Calculations on AgGa2LiSe4 (I-4) with PBEsol (remark: doubtful) yield a static relative permittivity of 10.2.
Calculations on rock-salt RbF (Fm-3m) (+2% uniaxial strain along [001]) with PBEsol+D3(BJ) yield a static relative permittivity of 6.6. In the lab, unstrained RbF (Fm-3m) shows a static permittivity of 5.99 (4.2 K).